hybrid DFT (HSE06) predicts that chromium selenide bromide (CrSeBr) (I41md) has a theoretical band gap of 1.97 eV.

r2SCAN+rVV10 gives CuAl2Ge2As5 (C2) a net spin moment of 0.00 μB/atom.

DFT (r2SCAN) predicts that K2TlAlS4 (I-4) has a me* of 0.69 m_0.

G0W0 with spin-orbit coupling predicts that Na4BaP2 (R-3m) has a theoretical band gap of 1.97 eV.

PBEsol, quasi-harmonic to first order predicts that LaTcSi3 (I4mm) has an average linear thermal expansion coefficient at 300 K (PBEsol) of 8.5 ppm/°C, a mean linear CTE (300–1000 K, PBEsol) of 9.2 ppm/°C, a thermodynamic Gruneisen parameter γth from PBEsol at T = 300 K of 1.37 and an isochoric thermal pressure coefficient at 300 K calculated with the PBEsol functional of 2.85 MPa/K.

hybrid DFT (HSE06) predicts that BeCN2 (I-4m2) has a theoretical minimum direct band gap of 5.52 eV.

DFT (r2SCAN) predicts that SrGe2OF4 (I4/mmm) has a density ρ of 4.45 g/cm3, a signed distance to the hull of all other phases (positive above) of 225 meV per atom and a crystal binding energy relative to isolated atoms of 4.57 eV atom⁻¹.

DFT (r2SCAN) predicts that argentic oxide (AgO) (P42/mmc) (spin-paired calculation) has a volume of 14.2 Å3/atom. In the lab, AgO (C2/c) shows a volume of 13.31 Å³/atom (diffraction).

r2SCAN+rVV10 gives CaMgNiH4 (P213) an electron effective mass in the lightest direction of 2.56 m_0, a largest principal value of the conduction-band effective mass tensor of 2.56 m_0, an electron density-of-states effective mass of 9.05 m_0, a CB to CB+1 separation ΔE at the CBM k-point of 0.09 eV, a smallest splitting between the lowest and next conduction bands near the conduction band minimum of 0.00 eV and an energy of the lowest opposite-spin conduction state above the conduction band minimum of 0.00 eV.

r2SCAN+rVV10, averaged at 300 K predicts that Ba2Ge (Pnma) has an average hole effective mass of 0.461 m_0.

r2SCAN+rVV10 predicts that BaCdSe2 (P3m1) has an electron density-of-states effective mass of 0.20 m_0, an electron effective mass in the lightest direction of 0.18 m_0, a largest principal value of the conduction-band effective mass tensor of 0.29 m_0, a CB to CB+1 separation ΔE at the CBM k-point of 2.73 eV, a m*_DOS,h of 5.43 m_0 and a smallest principal effective mass of holes of 1.62 m_0.

DFT (r2SCAN) predicts that ScPb (I41/amd) has a net spin moment of 0.00 μB/atom.

hybrid DFT (HSE06) gives orthorhombic inverse perovskite Sr3SiO an E_form of -1.36 eV atom⁻¹.

phonons alone in r2SCAN, at 300 K gives NbNiB (Cmcm) a mean free path of conduction electrons at 300 K with the r2SCAN meta-GGA of 7.0 nm.

r2SCAN+rVV10 gives Rb2KTlCl4 (R3m) a theoretical band gap of 4.97 eV.

DFT (r2SCAN) predicts that PdAlSi (F-43m) has a net spin moment of 0.00 μB/atom.

DFT (r2SCAN) gives MgWB4 (P6/mmm) a volume of 9.0 Å3/atom.

DFT (r2SCAN) gives YZrS (P4/nmm) a density ρ of 5.19 g/cm3, a crystal binding energy relative to isolated atoms of 5.71 eV atom⁻¹ and an electronic density of states at the Fermi level N(EF) of 0.71 per eV per atom.

r2SCAN+rVV10 predicts that bismuth tellurium bromide (BiTeBr) (Pnma) has a lowest optical phonon frequency of 20 cm-1 and a top of the phonon spectrum at Γ with the LO–TO correction applied of 155 cm-1.

r2SCAN with spin-orbit coupling gives HgAl2Se4 (Fd-3m) a valence-band-edge spin splitting calculated with r²SCAN of 0.000 meV, a Rashba spin-orbit coupling strength at the top of the valence band in r2SCAN of 0.00 eV Å, a r2SCAN spin splitting at the conduction band minimum of 0.000 meV, a r²SCAN conduction-band-edge Rashba constant of 0.00 eV Å and a valley splitting energy at the top of the valence band with the r2SCAN meta-GGA of 0.000 meV.

hybrid DFT (HSE06) gives SrCuScSe3 (Cmcm) a theoretical minimum direct band gap of 1.84 eV, a density ρ of 5.26 g/cm3 and a signed distance to the hull of all other phases (positive above) of -33 meV per atom.

DFT (r2SCAN) gives sodium aluminum hexafluoride (Na3AlF6) (R3) an ion-clamped dielectric constant of 1.82.

hybrid DFT (HSE06) gives bismuth tungsten oxide (Bi2WO6) (Fmm2) a net spin moment of 0.00 μB/atom.

DFT (r2SCAN) gives Mg3CuAl5 (P-3m1) an E_form of -0.06 eV atom⁻¹.